Computed values

Crystal	Symmetry	System	Theory	Result	experiment
TiNi$_{15}$Al$_4$	P4/mmm	-	PBE	lattice constant a 3.572 Å; lattice constant c 17.75 Å	-
Pb$_3$SnRu$_2$O$_9$	P4/mmm	biaxial ε$_∥$ = +1.5%, (110) plane	PBEsol	lattice constant a 3.990 Å; lattice constant c 12.12 Å; density 9.355 g/cm³; mean distance to the nearest neighbour 2.143 Å; shortest distance from Ru to its first shell of neighbours 1.956 Å; longest distance from Ru to its first shell of neighbours 1.995 Å	-
Hf$_3$Nb$_5$C$_2$N$_6$	Amm2	-	r2SCAN	lattice constant a 4.425 Å; lattice constant b 6.417 Å; lattice constant c 12.67 Å; density 10.23 g/cm³; mean distance to the nearest neighbour 2.199 Å; shortest distance from N to its first shell of neighbours 2.189 Å	-
WReSe$_3$Te	P3m1	at p = 6 GPa	r2SCAN+D3(BJ)	lattice constant a 3.338 Å; lattice constant c 12.35 Å; density 10.23 g/cm³; mean distance to the nearest neighbour 2.532 Å; mean distance from the W site to its 6 nearest neighbours 2.604 Å	-
ordered GaTe$_{0.5}$Se$_{0.5}$	R3m	biaxial ε$_∥$ = -1.5%, (0001) plane	PBE+D3(BJ)	lattice constant a 3.880 Å; lattice constant c 24.56 Å; density 5.384 g/cm³; mean distance to the nearest neighbour 2.507 Å; shortest distance from Se to its first shell of neighbours 2.515 Å; longest distance from Se to its first shell of neighbours 2.515 Å	-
In3GaAs4	R3m	+1.6% biaxial strain in the (0001) plane	r2SCAN	lattice constant a 4.312 Å; lattice constant c 41.29 Å; density 5.348 g/cm³; mean distance to the nearest neighbour 2.589 Å; shortest distance from Ga to its first shell of neighbours 2.457 Å; longest distance from Ga to its first shell of neighbours 2.590 Å	-
scheelite-type CaMoO$_4$	-	-	r2SCAN	lattice constant a 5.226 Å; lattice constant c 11.38 Å; density 4.274 g/cm³; mean distance to the nearest neighbour 1.888 Å; shortest distance from O to its first shell of neighbours 1.776 Å; longest distance from O to its first shell of neighbours 1.776 Å	a = 5.23, c = 11.44 Å, density = 4.23 g/cm³ (powellite, specific gravity of mineral)
Ga3Al3N5As	Cm	+1% biaxial strain in the (010) plane	PBE	lattice constant a 12.45 Å; lattice constant b 3.269 Å; lattice constant c 7.955 Å; density 4.636 g/cm³; mean distance to the nearest neighbour 1.992 Å; shortest distance from Ga to its first shell of neighbours 1.970 Å	-
In	Pm-3m	at 1 GPa	PBE	lattice constant a 3.057 Å; density 6.671 g/cm³; mean distance to the nearest neighbour 3.057 Å; mean distance from the In site to its 6 nearest neighbours 3.057 Å	In (face-centred tetragonal, I4/mmm) at ambient pressure: density = 7.29 g/cm³ (293 K, X-ray diffraction)
WC-type TaAs	-	biaxial ε$_∥$ = -1.5%, (0001) plane	PBE	lattice constant a 3.366 Å; lattice constant c 3.529 Å; density 12.27 g/cm³; mean distance to the nearest neighbour 2.625 Å; shortest distance from Ta to its first shell of neighbours 2.625 Å; longest distance from Ta to its first shell of neighbours 2.625 Å	-
B2 TiRu	Pm$\bar{3}$m	-	PBE	lattice constant a 3.082 Å; density 8.445 g/cm³; mean distance to the nearest neighbour 2.669 Å	a = 3.067 Å (B2)
CdSnTe$_3$	R3m	-	PBE	lattice constant a 4.394 Å; lattice constant c 27.70 Å; density 6.605 g/cm³; mean distance to the nearest neighbour 3.007 Å; shortest distance from Cd to its first shell of neighbours 2.920 Å; longest distance from Cd to its first shell of neighbours 3.143 Å	-
α-Mg$_3$Sb$_2$	-	-	r2SCAN	lattice constant a 4.567 Å; lattice constant c 7.244 Å; density 4.016 g/cm³; mean distance to the nearest neighbour 2.879 Å; shortest distance from Sb to its first shell of neighbours 2.821 Å; longest distance from Sb to its first shell of neighbours 3.113 Å	a = 4.564, c = 7.231 Å (polycrystal, powder X-ray diffraction), density = 4.088 g/cm³ (α)
ScB$_4$N$_5$	R3m	-	PBEsol	lattice constant a 2.677 Å; lattice constant c 34.62 Å; density 3.668 g/cm³; mean distance to the nearest neighbour 1.602 Å	-
TiSn$_3$S$_7$Te	R3m	-	PBE	lattice constant a 7.683 Å; lattice constant c 17.48 Å; density 4.214 g/cm³; mean distance to the nearest neighbour 2.553 Å	-
Cs4HFBr2	Cmmm, #65	-3.6% biaxial strain in the (010) plane	PBE	lattice constant a 11.35 Å; lattice constant b 12.83 Å; lattice constant c 4.024 Å; density 4.033 g/cm³; mean distance to the nearest neighbour 3.123 Å; shortest distance from Cs to its first shell of neighbours 2.883 Å	-